DFT results

Within HSE03, tetragonal ZrTiPd (P4/nmm) (remark: without LO-TO splitting) is found to have a highest optical phonon frequency at Γ of 297 cm^-1.

Within LDA, CdRhPdZn (F-43m) (on the lattice of MgRhPdZn) (remark: without LO-TO splitting) is found to have a highest optical phonon frequency at Γ of 239 cm^-1.

tetragonal ordered Ge0.2Si0.8 (I-4m2) (pressure: 0.5 GPa) was studied in Tersoff (force field) (remark: without LO-TO splitting), where its highest optical phonon frequency at Γ equals 528 cm^-1.

tetragonal Pt2NiGa (P4/mmm) (+4.5% shear deformation between [001] and [100]) was studied in MACE-MPA-0 (machine-learned potential) (remark: without LO-TO splitting), where its highest optical phonon frequency at Γ equals 216 cm^-1.

Within PBEsol, tetragonal Sr3Al2Se6 (I4/mmm) (remark: without LO-TO splitting) is found to have a highest optical phonon frequency at Γ of 395 cm^-1.

Within HISS, BeHgGeTe4 (I-4) (remark: without LO-TO splitting) is found to have a highest optical phonon frequency at Γ of 455 cm^-1.

cubic CuAgZn2 (Fm-3m) was studied in PBEsol (remark: without LO-TO splitting), where its highest optical phonon frequency at Γ equals 183 cm^-1.

Within LDA, cubic HfCuRhIn (F-43m) (remark: without LO-TO splitting) is found to have a highest optical phonon frequency at Γ of 177 cm^-1.

hexagonal HfZrNbN3 (P63mc) was studied in PBEsol (remark: without LO-TO splitting), where its highest optical phonon frequency at Γ equals 664 cm^-1.

Within rVV10, monoclinic InCl2Br (C2/m) (+4.5% shear deformation between [010] and [001]) (remark: without LO-TO splitting) is found to have a highest optical phonon frequency at Γ of 264 cm^-1.

orthorhombic Ga3AlP2N2 (Cmm2) was studied in r2SCAN (remark: without LO-TO splitting), where its highest optical phonon frequency at Γ equals 559 cm^-1.

Within r²SCAN+D3(BJ)-ATM, orthorhombic Rb2TlAsO4 (Imm2) (remark: without LO-TO splitting) is found to have a highest optical phonon frequency at Γ of 810 cm^-1.

trigonal As2O3 (P31c) (pressure: 2.5 GPa) was studied in r2SCAN (remark: without LO-TO splitting), where its highest optical phonon frequency at Γ equals 771 cm^-1. Experiment gives As2O3 (P21/c) at ambient pressure a highest zone-centre phonon of 814 cm⁻¹ (Raman).

CsNaK2I4 (P2/m) was studied in HISS (remark: without LO-TO splitting), where its highest optical phonon frequency at Γ equals 126 cm^-1.

rhombohedral MgSc2SnO6 (R3) was studied in r2SCAN (remark: without LO-TO splitting), where its highest optical phonon frequency at Γ equals 650 cm^-1.

Within PET-OMat-S (machine-learned potential), tetragonal Sr4GeTe5 (I4/mmm) (remark: without LO-TO splitting) is found to have a highest optical phonon frequency at Γ of 150 cm^-1.

cubic ordered Ba0.25Sr0.75O (Pm-3m) ((001) in-plane biaxial strain of +1%) was studied in HISS (remark: without LO-TO splitting), where its highest optical phonon frequency at Γ equals 325 cm^-1.

In3NAs2 (P3m1) was studied in PET-OMat-S (machine-learned potential) (remark: without LO-TO splitting), where its highest optical phonon frequency at Γ equals 487 cm^-1.

Within PBEsol, Fe2P2O7 (C2/m) (remark: without LO-TO splitting) is found to have a highest optical phonon frequency at Γ of 1124 cm^-1.

hexagonal CsNaS (P63/mmc) was studied in PBEsol (remark: without LO-TO splitting), where its highest optical phonon frequency at Γ equals 232 cm^-1.

orthorhombic MgCd2S2Se (Imm2) (pressure: 2 GPa) was studied in PBEsol (remark: without LO-TO splitting), where its highest optical phonon frequency at Γ equals 355 cm^-1.

tetragonal PdAuSn4 (P4/mmm) was studied in HSE06 (remark: without LO-TO splitting), where its highest optical phonon frequency at Γ equals 159 cm^-1.

SrPtGe3 (I4mm) (+2.4% uniaxial strain along [001]) was studied in HSE06 (remark: without LO-TO splitting), where its highest optical phonon frequency at Γ equals 217 cm^-1.

GaSCl (P21/m) (on the lattice of AlSCl) was studied in LDA (remark: without LO-TO splitting), where its highest optical phonon frequency at Γ equals 434 cm^-1.